DFT results

PBEsol+SOC predicts that VMnNi2 [I4/mmm] (remark: doubtful) has a total magnetic moment per atom of 0.5 μB per atom.
optB86b-vdW+U gives C$_{16}$H$_{24}$Br$_4$CuN$_2$ [#5] (using the C$_{16}$H$_{24}$Cl$_4$CuN$_2$ cell parameters) a total magnetic moment per atom of 0.0 μB per atom.
r2SCAN+D3(BJ) predicts that C6H15Cl3CuN2O [Pna21] has a total magnetic moment per atom of 0.0 μB per atom.
r²SCAN predicts that TaCo2Al [Fm-3m] (-1% biaxial strain in the (110) plane) has a total magnetic moment per atom of 0.5 μB per atom. When unstrained TaCo2Al (Fm-3m) is measured, the saturation moment per atom is 0.375 μB.
r2SCAN+rVV10 predicts that Ti5Cu4Al [P4/mmm] (on the lattice of Ti5Ru4Al) has a total magnetic moment per atom of 0.4 μB per atom.
rMGGAC gives La$_2$CrRu$_3$P$_4$ [#115] a total magnetic moment per atom of 0.3 μB per atom.
r²SCAN predicts that Fe$_9$Ge [#12] (uniaxially strained by +1.6% along [001]) has a total magnetic moment per atom of 2.2 μB per atom.
LDA gives Fe2TeS6 [P42/mnm] (at 20 GPa) a total magnetic moment per atom of 0.2 μB per atom.